Simulation summary

According to r2SCAN, Mn3O5(OH) [Cm, no. 8] has a cell volume per atom of 9.1 Å³ per atom. At the r2SCAN+rVV10 level, InSnTe3 [R-3, no. 148] shows a calculated bandgap energy of 0.44 eV. At the r2SCANh level, In2SnO5 [Cmcm, no. 63] shows a high-frequency dielectric constant of 3.68, a min. optical phonon freq. (Γ point) of 90 cm^-1 and an ω_max(Γ) with LO–TO splitting of 780 cm^-1. At the r2SCAN level, Sc4In2O9 [P-3c1, no. 165] shows a rigidity modulus of 81 GPa and an elastic modulus of 213 GPa. According to PBE0, CsAuF4 [Immm] has a high-frequency dielectric constant of 2.28, a min. optical phonon freq. (Γ point) of -4 cm^-1 and an ω_max(Γ) with LO–TO splitting of 640 cm^-1. At the r2SCAN level, the (211) surface of Ti3InN [Pm-3m] shows a surface energy of 2.03 J m-2. According to HSEsol, ordered MgSiAs1.5P0.5 [C2, no. 5] has a cell volume per atom of 22.3 Å³ per atom. According to G₀W₀@r2SCAN, Hf2Te3 [R-3, no. 148] has a band narrowing at E_F from r2SCAN to G0W0 of 2 %, an occupied band width W_occ (G0W0 starting from r²SCAN) of 6.92 eV and a G0W0 quasiparticle weight at the Fermi level (r2SCAN starting point) of 0.685. According to r2SCAN+rVV10, Cu3SbSe3 [P2_12_12_1, no. 19] has a rigidity modulus of 17 GPa and an elastic modulus of 46 GPa. At the r2SCAN+rVV10 level, BiScS2 [C2/c, no. 15] shows a density ρ of 5.41 g/cm³, a formation energy with respect to competing phases of 41 meV per atom, an E_coh per atom of 4.65 eV per atom and a DOS at E_F of 0.13 per eV per atom. According to r2SCAN, La2Ni2Cd3(061) [Cmmm, no. 65] (NM calculation) has a work function Φ of 3.02 eV. According to ensemble Monte Carlo (on r2SCAN's valleys corrected by HSE06), SrZn2O3 [Cmc2_1, no. 36] (bands: hse06, direction: fastest, kelvin: 300, field: 100, length: 50) has a peak electron drift velocity of 2.17 10⁷ cm/s, an electric field to reach 90% of the maximum electron drift velocity of 310 kV/cm, an electric field at peak electron drift velocity of 390 kV/cm, a drop in electron drift velocity from its peak to its value at twice the peak field of 31 %, an electron drift velocity v_d at E = 100 kV/cm of 0.98 10⁷ cm/s and an electron ⟨E⟩ at 100 kV/cm of 0.053 eV. At the HSE06 level, pyrochlore Lu2V2O7 [Fd-3m, no. 227] shows a net spin moment of 0.18 μB per atom. As measured, it has a net moment of 0.176 μB/atom (at 5 K, by magnetisation measurements, on a polycrystal). At the r2SCAN level, Cr4SiSe8 [F-43m, no. 216] shows a K_0 of 56 GPa. At the r2SCAN level, Ba6Ga2O8(O2) [I4/m, no. 87] (temperature: 300) shows a lattice thermal conductivity along the c axis at 300 K (BTE, r2SCAN) of 1.54 W/mK. At the r2SCAN+U level, VO2(B) [C2/m, no. 12] shows a rigidity modulus of 63 GPa and an elastic modulus of 169 GPa. According to r2SCAN, GdBN2 [R-3c, no. 167] (remark: without scattering by spins) has a r2SCAN phonon thermal conductivity in the a direction at 300 K from Boltzmann transport theory of 3.91 W/mK, a b-axis lattice thermal conductivity at 300 K from the Boltzmann transport equation with r2SCAN of 3.91 W/mK, a lattice thermal conductivity along the c axis at 300 K (BTE, r2SCAN) of 6.04 W/mK, an isotopically pure average lattice thermal conductivity at 300 K (r2SCAN, BTE) of 4.69 W/mK and a phonon thermal conductivity κ_ph in the direction where it is highest, from the Boltzmann equation with r2SCAN at 300 K of 6.04 W/mK. According to r2SCAN, Fe3Co4Al [Im-3m, no. 229] has a net spin moment of 1.86 μB per atom. According to r2SCAN, the (201) surface of Ba6AgO2 [C2/m] (remark: perhaps lowered by a distortion) has a surface energy of 0.31 J m-2. According to r2SCAN+U, Ba2Co(SeO3)3 [P-1, no. 2] has a rigidity modulus of 20 GPa and an elastic modulus of 51 GPa. At the r2SCAN+U level, Cu3Ta2O8 [P-1] shows a largest atom-resolved magnetic moment of 0.72 μB, a saturation magnetisation μ_0M_s of 0.00 T and a magnetic energy difference ΔE = E_other − E_FM (lowest-energy other order) of -6 meV per magnetic atom. At the HSE06 level, LiTl(CN)4 [P-43m] shows a net spin moment of 0.00 μB per atom. According to r2SCAN+rVV10, Nd2(CN2)NCl [Cmmm, no. 65] has a K_0 of 88 GPa. At the r2SCAN level, Bi2NiMnO6 [P21/c] shows a density ρ of 9.06 g/cm³, a formation energy with respect to competing phases of 27 meV per atom and an E_coh per atom of 4.44 eV per atom.